1. PtRu<sub>3</sub> [#221], with the lattice vectors of Fe<sub>3</sub>Pt: GGA-PBE density of states N(E) averaged over approximately E<sub>F</sub> ± 0.2 eV 0.841 states/eV per atom, Fermi velocity averaged over the Fermi surface 7.080 10⁵ m/s
2. Bi<sub>2</sub>O<sub>2</sub>Se (bismuth oxyselenide) [#139]: r2SCAN+D3(BJ) m<sub>e</sub>* 0.18 m_0; vs measured: electron mass 0.14 m_e (body-centred tetragonal, single crystal, in the basal plane, 10 K, ARPES)
3. PbMgSSe [#160]: GGA-PBEsol orientationally averaged effective hole mass (harmonic average) 0.283 m_0
4. theta-CuAl<sub>2</sub>: GGA-PBEsol density of states N(E) averaged over approximately E<sub>F</sub> ± 0.2 eV 0.339 states/eV per atom, relative energy vs. the C2/m polymorph -106.6 meV per atom
5. CaK<sub>2</sub>H<sub>2</sub>Cl<sub>2</sub> [#123]: SevenNet-l3i5+D3(BJ) (machine-learned potential) lowest optical-branch frequency at the BZ center (negative for an imaginary mode) -42.21 cm-1
6. MoReTe4 [P-6m2]: rVV10 unit-cell parameter a 3.663 Å, unit-cell parameter c 13.86 Å, crystallographic density D<sub>x</sub> 8.171 g/cm³, average nearest-neighbor distance ⟨d<sub>NN</sub>⟩ 2.753 Å
7. Sn<sub>2</sub>InCu<sub>9</sub> [#3], with the lattice vectors of Au<sub>9</sub>InSn<sub>2</sub>: GGA-PBEsol average nearest-neighbor distance ⟨d<sub>NN</sub>⟩ 2.561 Å, Cu-site bond length averaged over the 12 nearest neighbours 2.917 Å
8. ZrNbN2 [P4/mmm], +3.6% biaxial strain in the (001) plane: PW91 density of states N(E) averaged over approximately E<sub>F</sub> ± 0.2 eV 0.496 states/eV per atom, E(ε) − E(0) 50.38 meV per atom, mean biaxial stress (tension positive) 18.50 GPa
9. LaHg2 [P6/mmm], -1% biaxial strain in the (0001) plane: GGA-PBEsol density of states N(E) averaged over approximately E<sub>F</sub> ± 0.2 eV 0.724 states/eV per atom, Fermi velocity averaged over the Fermi surface 5.480 10⁵ m/s, E(ε) − E(0) 1.484 meV per atom, mean biaxial stress (tension positive) -1.198 GPa
10. GeSi7 [R3]: Tersoff (force field) V/N 18.6 A^3/atom
11. MnCoNi [I4mm]: LDA calculated energy gap 0.00 eV
12. ScTaC2 [R-3m]: GGA-PBEsol ΔH<sub>f</sub> -0.75 eV/atom
13. Lu2TaNbO8 [Immm], +2.4% uniaxial strain along [001]: HSE06@PBE calculated energy gap 4.43 eV
14. NbLi<sub>2</sub>SbO<sub>6</sub> [#146]: LDA V/N 10.7 A^3/atom
15. Ti<sub>2</sub>CO [#166]: MACE-MPA-0 (machine-learned potential) VRH shear modulus G 117.7 GPa, Young's modulus (Voigt–Reuss–Hill average) 298.1 GPa, elastic stiffness c11 391.2 GPa, elastic stiffness c12 128.8 GPa, elastic stiffness c13 124.2 GPa, elastic stiffness c33 377.7 GPa
16. 1T-hafnium(IV) selenide [#164]: PBE+D3(BJ) unit-cell parameter a 3.716 Å, unit-cell parameter c 6.075 Å, crystallographic density D<sub>x</sub> 7.691 g/cm³, average nearest-neighbor distance ⟨d<sub>NN</sub>⟩ 2.669 Å; vs measured: a = 3.75, c = 6.16 Å (X-ray diffraction), density 7.46 g/cm³
17. PHF2 [P212121], +2% biaxial strain in the (001) plane: r2SCAN+D3(BJ) E(ε) − E(0) -0.145 meV per atom, mean biaxial stress (tension positive) 0.567 GPa
18. Hf3Nb2S10 [I4/mmm]: MACE-MPA-0 (machine-learned potential) ΔH<sub>f</sub> -1.01 eV/atom
19. rutile titania [#136], at 6 GPa: GGA-PBE volumetric strain -2.718 %
20. Nb<sub>2</sub>CN [#164]: GGA-PBE (remark: without LO-TO splitting) highest optical phonon frequency at Γ 704 cm-1
21. BeGeBi<sub>2</sub> [#156]: GGA-PBE calculated energy gap 0.00 eV
22. TaBiPb<sub>2</sub>O<sub>6</sub> [#38]: GGA-PBEsol m<sub>e</sub>* 0.52 m_0
23. hexagonal trirubidium antimonide, [1-100] axis strained uniaxially by -4.5%: GGA-PBEsol (remark: without LO-TO splitting) highest optical phonon frequency at Γ 102 cm-1
24. ThIr [Cmcm]: r²SCAN crystallographic density D<sub>x</sub> 15.02 g/cm³, average nearest-neighbor distance ⟨d<sub>NN</sub>⟩ 2.900 Å, unit-cell parameter a 3.915 Å, unit-cell edge length b 11.45 Å, unit-cell parameter c 4.186 Å, Ir-site bond length averaged over the 2 nearest neighbours 2.900 Å
25. ordered AlP<sub>0.75</sub>As<sub>0.25</sub> [#160], +4.5% [0001]/[11-20] shear strain: PBE+D3(BJ) m<sub>e</sub>* 0.34 m_0
26. SrHfO<sub>3</sub> (strontium hafnium oxide) [#99]: GW (G0W0 from LDA) calculated smallest valence-to-conduction band gap at the same k-point 6.164 eV; vs measured: SrHfO3 (Pnma): band gap 6.1 eV (film, spectroscopic ellipsometry)
27. Ga4P3As [P3m1]: GGA-PBE unit-cell parameter a 3.925 Å, unit-cell parameter c 12.93 Å, crystallographic density D<sub>x</sub> 4.300 g/cm³, average nearest-neighbor distance ⟨d<sub>NN</sub>⟩ 2.401 Å
28. Zn<sub>5</sub>Pt<sub>3</sub> [#25], biaxially strained by +1.5% in the (001) plane: GGA-PBE unit-cell parameter a 4.610 Å, unit-cell edge length b 5.720 Å, unit-cell parameter c 4.569 Å, crystallographic density D<sub>x</sub> 12.57 g/cm³, average nearest-neighbor distance ⟨d<sub>NN</sub>⟩ 2.637 Å, minimum distance from Zn to its nearest neighbors 2.614 Å
29. ordered Sn<sub>1.5</sub>Ge<sub>0.5</sub>SiN<sub>4</sub> [#44], biaxially strained by -1.6% in the (010) plane: GGA-PBEsol longest Si–neighbour distance in the first coordination sphere 2.023 Å, out-of-plane strain ε<sub>⊥</sub> for the (010) orientation 0.895 %
30. GaBN<sub>2</sub> [#160]: GGA-PBEsol (remark: without LO-TO splitting) highest optical phonon frequency at Γ 1067 cm-1
31. GeSi<sub>2</sub>N<sub>4</sub> [#11], biaxially strained by -2% in the (001) plane: PET-OMat-S (machine-learned potential) E(ε) − E(0) 11.69 meV per atom, mean biaxial stress (tension positive) -8.518 GPa
32. ZnSnO<sub>3</sub> (zinc tin trioxide) [#12]: SevenNet-l3i5 (machine-learned potential) V/N 14.3 A^3/atom